First-principles data

formula	symmetry	system	method	remark	result	experiment
Ga$_4$N	P$\bar{4}$3m	-	DFT (LDA)	-	calculated band gap 0.00 eV	-
In$_2$Ga$_3$AlN$_6$	Pm	-	mBJ	doubtful	hole mass (harmonic mean over directions) 0.576 m_e	-
Sn (elemental tin)	Imma	-	PBE+SOC	-	volume 28.4 Å³/atom	Sn (I41/amd): volume = 27.06 Å³/atom (298 K, diffraction)
Sc4AlN5	I4/mmm	-	DFT (r2SCAN)	without LO-TO splitting	highest zone-center phonon 792 cm-1	-
fluorite-type AuGa$_2$	-	-	DFT-PBEsol	-	density of states within about 0.2 eV of the Fermi level 0.304 states/eV per atom; mean Fermi velocity 11.29 10⁵ m/s; melting point 693.1 K	melting point = 495 °C (liquidus temperature of 14K blue gold)
Sr$_2$ZrSnO$_6$	P4/mmm	-	HSE06@PBE	-	calculated band gap 5.45 eV	-
Ga$_2$AlAs$_3$	P3m1	-	rVV10	-	calculated band gap 0.26 eV	-
WN (tungsten mononitride)	P6$_3$/mmc	-	DFT-PBE	-	density of states within about 0.2 eV of the Fermi level 0.320 states/eV per atom	-
tetragonal hafnium dioxide	-	(001) in-plane biaxial strain of +1%	DFT-PBE	-	calculated smallest direct gap 4.606 eV	unstrained HfO2 (phase not stated): smallest direct gap = 5.9 eV
Al2S3	Cc	-	DFT-PBEsol	without LO-TO splitting	highest zone-center phonon 497 cm-1	-
TaW2Mo2	Fmm2	+2.25% shear strain between [001] and [100]	EAM (force field)	-	energy relative to the unstrained cell 3.089 meV/atom; shear stress 2.732 GPa	-
BiSbS$_3$	Immm	-	DFT (LDA)	doubtful: it relaxed to a cell whose proportions differ from the given one's by over 8%	volume 23.6 Å³/atom	-